DFT results

[PBEsol] CoPd3Ni4(100) (No. 139), 9.2 Å film: net spin moment = 0.75 Bohr magnetons per atom
[vdW-DF2] double perovskite Ca2FeReO6(010), 8.3 Å film (remark: doubtful): net spin moment = 0.15 Bohr magnetons per atom
[PBEsol] Ru2CoCu(11-20) (No. 187), 3.9 Å film: net spin moment = 0.68 Bohr magnetons per atom
[BLYP] CaCr2O6 (No. 12): net spin moment = 0.22 Bohr magnetons per atom
[PBEsol] LaUAs2 (P4/mmm), (110) surface, 8.8 Å film: net spin moment = 0.64 Bohr magnetons per atom
[optPBE-vdW] RuCoNi2(10-10) (No. 166), 4.4 Å film: net spin moment = 0.73 Bohr magnetons per atom
[r2SCAN] ErPd2Si2 (No. 139): net spin moment = 0.57 Bohr magnetons per atom; vs expt.: saturation moment per atom = 1.52 μB (single crystal, in a saturating field, along c, 1.8 K, vibrating-sample magnetometry at 120 kOe along the easy c axis)
[r2SCAN] Fe2Ti3O8 (C2/m): net spin moment = 0.62 Bohr magnetons per atom
[HSE06] Cr2TaNbC4(11-20) (No. 166), 4.6 Å film: net spin moment = 0.49 Bohr magnetons per atom
[BEEF-vdW] Fe2CoNi4 (No. 139): net spin moment = 1.33 Bohr magnetons per atom
[r2SCAN] Fe4NiAl5(110) (No. 123), 4.0 Å film: net spin moment = 1.02 Bohr magnetons per atom
[r²SCAN+rVV10] CoBr2 (cobalt(II) bromide) (No. 164): net spin moment = 1.00 Bohr magnetons per atom
[PBEsol] ZrMn6Ge6(10-11) (No. 191), 3.8 Å film: net spin moment = 1.23 Bohr magnetons per atom
[PBEsol] SmPdZn (P-62m), (10-10) surface, 6.2 Å film: net spin moment = 2.00 Bohr magnetons per atom
[HSE12] CoCu5 (No. 6): net spin moment = 0.33 Bohr magnetons per atom
[HSE06] Yb2CoNi3Si4 (No. 21): net spin moment = 0.24 Bohr magnetons per atom
[r2SCAN] VMn2Zn(110) (No. 123), 4.1 Å film (remark: doubtful): net spin moment = 1.21 Bohr magnetons per atom
[LDA] CoNi (No. 187): net spin moment = 1.13 Bohr magnetons per atom; vs expt.: CoNi (alloy, Fm-3m): saturation moment per atom = 1.235 μB (magnetic induction)
[r2SCAN] ZrMnCu4 (No. 216): net spin moment = 0.64 Bohr magnetons per atom
[PBEsol] VPd3 (P63/mmc), (0001) surface, 4.4 Å film: net spin moment = 0.00 Bohr magnetons per atom
[HISS] TiPd4Ni3Ge4 (No. 111): net spin moment = 0.24 Bohr magnetons per atom
[r²SCAN+rVV10] CoPt4Ni (P4/mmm), (101) surface, 10.5 Å film: net spin moment = 0.76 Bohr magnetons per atom
[r2SCAN] Fe3Pd5(110) (No. 123), 3.8 Å film: net spin moment = 1.47 Bohr magnetons per atom
[r2SCAN] Fe3Si (triiron silicide) (No. 194), (0001) surface plane, 4.1 Å film: net spin moment = 1.93 Bohr magnetons per atom